DFT results

rock-salt NaCl (Fm-3m) was studied in PBE0@PBE, where its calculated bandgap equals 7.3 eV. Measurements on it find a band gap of 8.5 eV.